First-principles data

GGA-PBE predicts that fcc Ir (Fm-3m, cubic) has an elastic stiffness c44 of 270.8 GPa. As measured, it has a C44 of 256 GPa (single crystal, 300 K). r²SCAN predicts that B2 MgAu has an elastic stiffness c44 of 56.31 GPa, a VRH Poisson's ratio of 0.339, a longitudinal sound velocity v_l (polycrystalline) of 3.601 km/s, a shear sound speed (polycrystalline) of 1.777 km/s and a Debye temperature derived from elastic moduli of 228.7 K. GGA-PBE predicts that Hg3SeTe2 (P3m1, trigonal) (on the lattice of Cd3SeTe2) (remark: doubtful) has an elastic stiffness c44 of 11.05 GPa, a VRH Poisson's ratio of 0.370, a longitudinal sound velocity v_l (polycrystalline) of 2.716 km/s, a shear sound speed (polycrystalline) of 1.235 km/s and a Debye temperature derived from elastic moduli of 127.9 K. GGA-PBE predicts that AlIn2Sb3 (I-4m2, tetragonal) has an elastic stiffness c44 of 28.38 GPa, a VRH Poisson's ratio of 0.269, an estimated Vickers hardness (empirical correlation) of 3.366 GPa, a longitudinal sound velocity v_l (polycrystalline) of 3.766 km/s, a shear sound speed (polycrystalline) of 2.118 km/s and a Debye temperature derived from elastic moduli of 215.2 K. PET-OMat-S (machine-learned potential) predicts that Fe2V3Nb3 (R3m, rhombohedral) has an elastic stiffness c44 of 78.49 GPa, a VRH Poisson's ratio of 0.352, a longitudinal sound velocity v_l (polycrystalline) of 5.829 km/s, a shear sound speed (polycrystalline) of 2.783 km/s and a Debye temperature derived from elastic moduli of 383.4 K. SevenNet-l3i5 (machine-learned potential) gives GeSnSSe (R3m, rhombohedral) an elastic stiffness c44 of 19.24 GPa, a VRH Poisson's ratio of 0.314, a longitudinal sound velocity v_l (polycrystalline) of 3.189 km/s, a shear sound speed (polycrystalline) of 1.661 km/s and a Debye temperature derived from elastic moduli of 188.8 K. GGA-PBEsol gives Pd2BaPSb (P4mm, tetragonal) an elastic stiffness c44 of 29.64 GPa. optB88-vdW predicts that TaTe4 (P4/mcc, tetragonal) has an elastic stiffness c44 of 18.19 GPa, a VRH Poisson's ratio of 0.239, a longitudinal sound velocity v_l (polycrystalline) of 3.022 km/s, a shear sound speed (polycrystalline) of 1.770 km/s and a Debye temperature derived from elastic moduli of 185.5 K. CHGNet 0.3.0 (machine-learned potential) gives Hg5CoO6 (P3m1, trigonal) (remark: doubtful: it relaxed to a cell whose proportions differ from the given one's by over 8%) an elastic stiffness c44 of 15.43 GPa, a VRH Poisson's ratio of 0.438, a longitudinal sound velocity v_l (polycrystalline) of 3.505 km/s, a shear sound speed (polycrystalline) of 1.166 km/s and a Debye temperature derived from elastic moduli of 153.3 K. PET-OMat-S (machine-learned potential) gives Co6NbW (P4/mmm, tetragonal) an elastic stiffness c44 of 159.5 GPa, a VRH Poisson's ratio of 0.268, a longitudinal sound velocity v_l (polycrystalline) of 5.919 km/s, a shear sound speed (polycrystalline) of 3.331 km/s and a Debye temperature derived from elastic moduli of 484.1 K. PET-OMat-S (machine-learned potential) gives Co6AlP4 (P-6m2, hexagonal) an elastic stiffness c44 of 65.33 GPa, a VRH Poisson's ratio of 0.331, a longitudinal sound velocity v_l (polycrystalline) of 6.766 km/s, a shear sound speed (polycrystalline) of 3.398 km/s and a Debye temperature derived from elastic moduli of 506.7 K. GFN1-xTB (tight binding) gives Al3PAs2 (P3m1, trigonal) an elastic stiffness c44 of 26.49 GPa, a VRH Poisson's ratio of 0.303, an estimated Vickers hardness (empirical correlation) of 4.690 GPa, a longitudinal sound velocity v_l (polycrystalline) of 5.710 km/s, a shear sound speed (polycrystalline) of 3.037 km/s and a Debye temperature derived from elastic moduli of 363.3 K. PET-OMat-S (machine-learned potential) predicts that 4H-Ge has an elastic stiffness c44 of 35.81 GPa, a VRH Poisson's ratio of 0.197, an estimated Vickers hardness (empirical correlation) of 6.216 GPa, a longitudinal sound velocity v_l (polycrystalline) of 4.655 km/s, a shear sound speed (polycrystalline) of 2.860 km/s and a Debye temperature derived from elastic moduli of 325.9 K. In the lab, Ge (Fd-3m) shows a Poisson's ratio of 0.278 (close to -s12/s11, cube-axis value), a Knoop hardness of 7.65 GPa and a transverse speed of sound of 3.1 km/s (293 K). In the lab, Ge (cubic, Fd-3m) shows a longitudinal speed of sound of 5.295 km/s (0 K). In the lab, Ge (phase not stated) shows a Debye temperature of 374 K (low temperature limit). SevenNet-l3i5 (machine-learned potential) predicts that BiLiO3 (R-3, rhombohedral) has an elastic stiffness c44 of 4.79 GPa and a VRH Poisson's ratio of 0.379. PET-MAD-S 1.6+D3(BJ) (machine-learned potential) predicts that CdI2-type HfS2 has an elastic stiffness c44 of 8.28 GPa and a VRH Poisson's ratio of 0.234. PET-MAD-S 1.6 (machine-learned potential) predicts that Hf2Ta3C5 (I4/mmm, tetragonal) has an elastic stiffness c44 of 106.7 GPa, a VRH Poisson's ratio of 0.238, a longitudinal sound velocity v_l (polycrystalline) of 5.702 km/s, a shear sound speed (polycrystalline) of 3.342 km/s and a Debye temperature derived from elastic moduli of 487.2 K. PET-OMat-S (machine-learned potential) gives LiCaGa (P-6m2) an elastic stiffness c44 of 15.48 GPa, a VRH Poisson's ratio of 0.268, a longitudinal sound velocity v_l (polycrystalline) of 4.083 km/s, a shear sound speed (polycrystalline) of 2.298 km/s and a Debye temperature derived from elastic moduli of 265.6 K. PBE+D3(BJ) gives InAlSe3 (P63/mmc) an elastic stiffness c44 of 32.37 GPa, a VRH Poisson's ratio of 0.349, a longitudinal sound velocity v_l (polycrystalline) of 4.249 km/s, a shear sound speed (polycrystalline) of 2.047 km/s and a Debye temperature derived from elastic moduli of 236.4 K. PET-OMAD-S (machine-learned potential) predicts that CuTa (P4/mmm, tetragonal) has an elastic stiffness c44 of 98.70 GPa, a VRH Poisson's ratio of 0.338, a longitudinal sound velocity v_l (polycrystalline) of 4.323 km/s, a shear sound speed (polycrystalline) of 2.138 km/s and a Debye temperature derived from elastic moduli of 293.1 K. PET-OMAD-S (machine-learned potential) predicts that HfBe5 (P6/mmm, hexagonal) has an elastic stiffness c44 of 149.5 GPa, a VRH Poisson's ratio of 0.160, a longitudinal sound velocity v_l (polycrystalline) of 6.452 km/s, a shear sound speed (polycrystalline) of 4.105 km/s and a Debye temperature derived from elastic moduli of 622.5 K. PET-OMat-S (machine-learned potential) predicts that ordered Sn1.5Ge0.5C (P3m1, trigonal) has an elastic stiffness c44 of 35.10 GPa, a VRH Poisson's ratio of 0.300, an estimated Vickers hardness (empirical correlation) of 5.163 GPa, a longitudinal sound velocity v_l (polycrystalline) of 4.401 km/s, a shear sound speed (polycrystalline) of 2.353 km/s and a Debye temperature derived from elastic moduli of 286.9 K. SevenNet-l3i5 (machine-learned potential) predicts that PbHfBa2O6 (P4/mmm, tetragonal) has an elastic stiffness c44 of 69.26 GPa. EAM (force field) gives Pd6PtFe (P4/mmm, tetragonal) an elastic stiffness c44 of 86.28 GPa. PET-MAD-S 1.6 (machine-learned potential) gives SnSi3C2Ge2 (P3m1, trigonal) an elastic stiffness c44 of 47.53 GPa, a VRH Poisson's ratio of 0.265, an estimated Vickers hardness (empirical correlation) of 8.821 GPa, a longitudinal sound velocity v_l (polycrystalline) of 6.322 km/s, a shear sound speed (polycrystalline) of 3.574 km/s and a Debye temperature derived from elastic moduli of 461.2 K. DFT-LDA gives Bi3Sb5 (R3m, rhombohedral) an elastic stiffness c44 of 25.51 GPa, a VRH Poisson's ratio of 0.283, a longitudinal sound velocity v_l (polycrystalline) of 3.074 km/s, a shear sound speed (polycrystalline) of 1.692 km/s and a Debye temperature derived from elastic moduli of 178.1 K. GGA-PBEsol predicts that body-centered cubic Mo has an elastic stiffness c44 of 110.0 GPa, a VRH Poisson's ratio of 0.301, a longitudinal sound velocity v_l (polycrystalline) of 6.601 km/s, a shear sound speed (polycrystalline) of 3.524 km/s and a Debye temperature derived from elastic moduli of 471.5 K. Experimentally, it has a C44 of 110 GPa (bcc, single crystal, 298 K), a Poisson's ratio of 0.32 (isotropic), a longitudinal speed of sound of 6.286 km/s (sample density 10.09 g/cm3), a transverse speed of sound of 3.35 km/s (298 K) and a Debye temperature of 380 K (bcc, mean value). PET-OMat-S (machine-learned potential) predicts that Cd2MgSeTe2 (P3m1, trigonal) has an elastic stiffness c44 of 12.14 GPa, a VRH Poisson's ratio of 0.331, a longitudinal sound velocity v_l (polycrystalline) of 3.365 km/s, a shear sound speed (polycrystalline) of 1.691 km/s and a Debye temperature derived from elastic moduli of 175.7 K. MACE-MPA-0 (machine-learned potential) predicts that Ga5N2P2As (I-4m2, tetragonal) has an elastic stiffness c44 of 42.26 GPa. PET-OMat-S (machine-learned potential) predicts that Sr2SbCl (P3m1, trigonal) has an elastic stiffness c44 of 3.63 GPa, a VRH Poisson's ratio of 0.356, a longitudinal sound velocity v_l (polycrystalline) of 3.088 km/s, a shear sound speed (polycrystalline) of 1.459 km/s and a Debye temperature derived from elastic moduli of 142.2 K. SevenNet-0 (machine-learned potential) predicts that Zr2SnPbO6 (P4/mmm, tetragonal) has an elastic stiffness c44 of 46.95 GPa. PET-OMAD-S (machine-learned potential) predicts that PbSnGe2 (P3m1, trigonal) has an elastic stiffness c44 of 15.74 GPa, a VRH Poisson's ratio of 0.316, a longitudinal sound velocity v_l (polycrystalline) of 3.266 km/s, a shear sound speed (polycrystalline) of 1.694 km/s and a Debye temperature derived from elastic moduli of 181.5 K. PET-MAD-S 1.6+D3(BJ) (machine-learned potential) gives Sn3S5Se (P3m1) an elastic stiffness c44 of 10.59 GPa and a VRH Poisson's ratio of 0.262.